Within r2SCAN, ZrTi<sub>3</sub>Mo<sub>6</sub>Cr<sub>2</sub> (space group R3m) (in the Hf<sub>3</sub>ZrMo<sub>6</sub>Cr<sub>2</sub> lattice) (remark: without LO-TO splitting) is found to have a highest Γ-point phonon frequency of 320 cm⁻¹. MnIrTe (space group F-43m) was studied in PBEsol (remark: without LO-TO splitting), where its highest Γ-point phonon frequency equals 186 cm⁻¹. RuIr<sub>5</sub> (space group Cmmm) (biaxially strained by +3% in the (001) plane) was studied in r2SCAN (remark: without LO-TO splitting), where its highest Γ-point phonon frequency equals 194 cm⁻¹. Ca<sub>2</sub>ScNbO<sub>6</sub> (space group R-3) was studied in r2SCAN (remark: without LO-TO splitting), where its highest Γ-point phonon frequency equals 815 cm⁻¹. Within PBEsol, SrCaHg<sub>2</sub>Sn<sub>2</sub> (space group P3m1) (remark: without LO-TO splitting) is found to have a highest Γ-point phonon frequency of 173 cm⁻¹. Within r2SCAN, GaB<sub>2</sub>P<sub>2</sub>Sb (space group P3m1) (remark: without LO-TO splitting) is found to have a highest Γ-point phonon frequency of 717 cm⁻¹. Within r2SCAN, Ca2SnGeAs4 (space group I-4) (remark: without LO-TO splitting) is found to have a highest Γ-point phonon frequency of 272 cm⁻¹. NbCo2B2 (space group I4/mmm) was studied in PET-OMat-S (machine-learned potential) (remark: without LO-TO splitting), where its highest Γ-point phonon frequency equals 598 cm⁻¹. LaHgS<sub>2</sub> (space group Pmma) was studied in MACE-MPA-0 (machine-learned potential) (remark: without LO-TO splitting), where its highest Γ-point phonon frequency equals 294 cm⁻¹. Within r2SCAN, B19 MoIr (space group Pmma) (-3% uniaxial deformation along [001], cell otherwise fixed) (remark: without LO-TO splitting) is found to have a highest Γ-point phonon frequency of 249 cm⁻¹. Within MACE-MPA-0 (machine-learned potential), InAg (space group P63/mmc) (remark: without LO-TO splitting) is found to have a highest Γ-point phonon frequency of 152 cm⁻¹. Cs2YbCl4 (space group I4/mmm) (at 1.5 GPa) was studied in SevenNet-0 (machine-learned potential) (remark: without LO-TO splitting), where its highest Γ-point phonon frequency equals 248 cm⁻¹. Within PBEsol, CrMn<sub>2</sub>Ni (space group P4/mmm) (uniaxial [100] strain of +1.5%) (remark: doubtful; without LO-TO splitting) is found to have a highest Γ-point phonon frequency of 294 cm⁻¹. Cs<sub>2</sub>LiIrO<sub>6</sub> (space group Fm-3m) was studied in PBEsol (remark: without LO-TO splitting), where its highest Γ-point phonon frequency equals 736 cm⁻¹. Mg<sub>3</sub>ZnO<sub>2</sub>S<sub>2</sub> (space group C2) was studied in PBEsol (remark: without LO-TO splitting), where its highest Γ-point phonon frequency equals 511 cm⁻¹. Within HSE06, Ag2CdGeS4 (space group I-4) (+2.25% biaxial strain in the (001) plane) (remark: without LO-TO splitting) is found to have a highest Γ-point phonon frequency of 375 cm⁻¹. TiNiCuAl (space group F-43m) (at 8 GPa) was studied in SevenNet-l3i5 (machine-learned potential) (remark: without LO-TO splitting), where its highest Γ-point phonon frequency equals 308 cm⁻¹. Within SevenNet-0 (machine-learned potential), fluorite-type PtGa<sub>2</sub> (remark: without LO-TO splitting) is found to have a highest Γ-point phonon frequency of 135 cm⁻¹. Within r2SCAN, Be2Cd3Te5 (space group I-4m2) (remark: without LO-TO splitting) is found to have a highest Γ-point phonon frequency of 441 cm⁻¹. LaRuGe2 (space group R-3m) was studied in PBEsol (remark: without LO-TO splitting), where its highest Γ-point phonon frequency equals 227 cm⁻¹. Within r2SCAN, NiB2 (space group Pmmn) (remark: without LO-TO splitting) is found to have a highest Γ-point phonon frequency of 886 cm⁻¹. 1T-palladium diselenide (space group P-3m1) (shear strain of +1.5% between the [0001] and [1-100] directions) was studied in r2SCAN (remark: without LO-TO splitting), where its highest Γ-point phonon frequency equals 231 cm⁻¹. Experimentally, unstrained PdSe2 (orthorhombic puckered pentagonal layered, Pbca) has a highest zone-centre phonon of 271.5 cm⁻¹ (300 K, Raman). Ba<sub>3</sub>La (space group P-6m2) (in the Ba<sub>3</sub>Sr lattice) was studied in PBEsol (remark: without LO-TO splitting), where its highest Γ-point phonon frequency equals 80 cm⁻¹. V<sub>4</sub>CuZn (space group P4/mmm) was studied in r2SCAN (remark: without LO-TO splitting), where its highest Γ-point phonon frequency equals 304 cm⁻¹.